Computed values

| compound | space group | system | theory | remark | calculated bandgap energy [eV] | measured |
|---|---|---|---|---|---|---|
| gold | - | - | RPBE | - | 0.00 | band gap 0 eV (a metal, no gap) |
| MnBi2Te4 | R-3m | sheet, 1 layer | rSCAN | - | 1.03 | MnBi2Te4 (R-3m): band gap 0.06 eV (film, 2 layers, 7 eV laser ARPES) |
| B1 cesium chloride | - | (110) facet, 9.8 Å film | HSE06 hybrid DFT | - | 5.42 | bulk CsCl (Pm-3m): band gap 8.3 eV |
| Cd3ZnSe4 | P3m1 | (11-20) surface, 6.3 Å film | GGA-PBEsol | - | 1.83 | - |
| ordered Mg0.25Zn0.75O | #8 | - | PBE+D3(BJ) | - | 1.32 | Mg0.25Zn0.75O (alloy, P63mc): band gap 3.83 eV (film, optical absorption) |
| VTaGeSi3 | #99 | - | revTPSS | - | 0.00 | - |
| reidite (zirconium silicate) | #88 | (001) facet, 5.3 Å film | GGA-PBE | - | 4.07 | bulk ZrSiO4 (amorphous): band gap 6.0 eV |
| hafnium silicon selenide | #129 | (100) facet, 3.6 Å film | GGA-PBEsol | doubtful: the gap is so narrow that the bands may be crossed or inverted | 0.04 | - |
| PaPt3 | #194 | - | r2SCAN meta-GGA | - | 0.00 | - |
| TiNbMo2 | #44 | (010) facet, 6.7 Å film | r2SCAN meta-GGA | - | 0.00 | - |
| rock salt lithium chloride | - | - | GW (G0W0 from PBEsol) | - | 8.92 | band gap 9.4 eV (rock salt, mostly low-temperature values) |
| Tl2TiF6 | P-3m1 | - | HSEsol | - | 5.08 | - |
| NbMoS2Se2 | - | sheet | GGA-PBE | - | 0.00 | - |
| ScAl2In3N6 | #12 | (010) facet, 9.4 Å film | vdW-DF2 | - | 0.00 | - |
| HfPtS2Se2 | #44 | (110) facet, 5.3 Å film | RPBE | - | 0.28 | - |
| ordered Ga0.5Al0.5N | - | (11-20) film, about 8 Å thick, with B for the outermost Ga | GGA-PBE | - | 2.22 | - |
| zinc-blende GaN | F-43m | (110) surface, 6.4 Å film | PBEsol+D3(BJ) | - | 1.71 | bulk GaN (zincblende, F-43m): band gap 3.3 eV (0 K, direct) |
| CaMg2Sb2 | #164 | (10-11) facet, 7.1 Å film | HSE06 hybrid DFT | - | 1.75 | - |
| In3Ga3TeSe5 | #6 | - | GGA-PBE | - | 0.00 | - |
| PbSiC2 | #160 | (11-20) facet, 6.8 Å film | GGA-PBEsol | doubtful: the gap is so narrow that the bands may be crossed or inverted | 0.08 | - |
| ordered SrTe0.5Se0.5 | #123 | - | PBE0@PBE | - | 3.33 | - |
| Si3H | - | sheet | HSE06 hybrid DFT | - | 1.79 | - |
| HfSi2N4 | #122 | - | PW91 | - | 3.24 | - |
| ScInAl2O6 | #146 | - | revPBE | - | 3.41 | - |